DFT results

formula  symmetry  system  functional  remark  result  lab value
Ca2AlTaO6  Fm-3m  -  DFT (r2SCAN)  -  density 5.657 g/cm^3; average nearest-neighbor distance 2.050 angstrom; a-axis length 7.669 angstrom; mean separation ⟨d⟩ between calcium and its 12 closest neighbors 2.712 angstrom  -
HSY  P6_3/mmc  -  DFT (r2SCAN)  -  calculated minimum vertical band gap 2.529 eV  -
CdHgZn2S4  Cm  -1.5% uniaxial strain along [010]  GW (G0W0 from HSE06)  -  calculated band-gap energy 2.30 eV  -
Mo2WAl9  Fmmm  -  DFT (r2SCAN)  without LO-TO splitting  highest-frequency Γ mode without LO–TO splitting 426 1/cm  -
NiAs-type MgS  -  -  AFQMC  -  cohesive energy per atom 4.002 eV per atom  MgS (Fm-3m): cohesive energy 4.04 eV per atom (with the zero-point energy taken out)
ordered GeS1.5Te0.5  P3m1  lattice parameters set to Hf2S3Te values  r²SCAN+rVV10  -  N(E) within ~0.2 eV of E_F 0.311 states/eV per atom  -
At2Cd  R-3m  under 1.5 GPa  HSE06+D3  -  volume 36.6 A^3/atom  -
CaAuSi  P-6m2  -  rSCAN  -  N(E) within ~0.2 eV of E_F 0.393 states/eV per atom; average band velocity magnitude at E_F 7.025 10⁵ m/s  -
ScPdZnSn  F-43m  -  DFT (LDA)  -  N(E) within ~0.2 eV of E_F 0.444 states/eV per atom; average band velocity magnitude at E_F 6.345 10⁵ m/s  -
elpasolite Cs2CuF6K  -  -  HSEsol  -  frequency of the lowest Γ-point optical mode (negative values denote imaginary frequencies) 66.52 1/cm  -
BeO  P63/m  -  PET-OMAD-S (machine-learned potential)  without LO-TO splitting  highest-frequency Γ mode without LO–TO splitting 1039 1/cm  BeO (bromellite, P63mc): highest zone-centre phonon 1097 cm⁻¹ (Raman)
LaAgAlIn  F-43m  -  MACE-MPA-0 (machine-learned potential)  -  G_H 17.23 GPa; Hill-averaged Young's modulus 47.17 GPa; single-crystal elastic constant C11 81.02 GPa; single-crystal elastic constant C12 49.64 GPa; single-crystal elastic constant C44 18.33 GPa; ν (Hill average) 0.369  -
cubic double perovskite AlO6Sr2Ta  -  uniaxial strain ε = +2.4% along [001]  DFT (LDA)  -  energy difference ΔE with respect to the unstrained lattice 5.398 meV/atom; uniaxial stress (tension positive) 6.091 GPa  -
theta-Al2O3  C2/m  -  hybrid DFT (HSE06)  -  calculated band-gap energy 6.57 eV  band gap 7.4 eV (θ)
CuMn2As2O8  P-1  -  LDA+U  doubtful  net magnetization 0.69 μB per atom  -
MgSiF6  Fm-3m  -  DFT (LDA)  -  volume 11.8 A^3/atom  -